CeK$_{2}$O$_{8}$P$_{2}$ (I4$_{1}$/amd) / r2SCAN+D3 / lattice parameter along the a axis 6.842 Å / c 17.633 Å [expt.: a = 7.032, c = 16.68 Å (diffraction)]
orthorhombic CaGeO$_{3}$ perovskite / revPBE+D3 / lattice parameter along the a axis 5.330 Å / lattice parameter b 7.495 Å / c 5.289 Å [expt.: a = 5.269, b = 7.445, c = 5.261 Å (diffraction, on the paper's own axes)]
Be (P63/mmc) / HSE06 hybrid DFT / lattice parameter along the a axis 2.265 Å / c 3.548 Å [expt.: a = 2.285, c = 3.583 Å (hcp)]
perovskite InLaO$_{3}$ / revPBE+D3 / lattice parameter along the a axis 5.979 Å / lattice parameter b 8.278 Å / c 5.739 Å [expt.: a = 5.933, b = 8.22, c = 5.712 Å (powder XRD, on the paper's own axes)]